## Hf2GeSiO8 (P3m1)
PBEsol results
average volume per atom: 24 A^3/atom

## NaTaO3 (R3c)
HSE06 results
computed band gap: 4.1 eV
expt.: NaTaO3 (perovskite): band gap = 4.0 eV (approximate value)

## Au1 Ga1 Zn1 (No. 216)
r²SCAN results
C44: 16.11 GPa
Poisson's ratio (Hill): 0.447
vL (polycrystal): 3.330 km s⁻¹
speed of sound (shear waves, polycrystal): 1.036 km s⁻¹
elastic-constant Debye temperature TD: 133.1 K

## Bi1 O4 Sb1 (No. 14)
SevenNet-0 (machine-learned potential) results
average volume per atom: 15 A^3/atom
expt.: Bi1 O4 Sb1 (C2/c): volume = 12.86 Å³/atom (293 K, diffraction)